Computed values

hybrid DFT (HSE06) run on LaYCu6Ga4Rh4O24 [P23] finished: calculated least direct gap = 1.26 eV, calculated band gap with spin-orbit coupling = 1.15 eV
hybrid DFT (HSE06) run on 2H-tungsten sulfoselenide finished: calculated least direct gap = 2.11 eV; vs experiment: WSeS (alloy, P63/mmc): optical gap 1.77 eV (1 layer, micro-photoluminescence peak)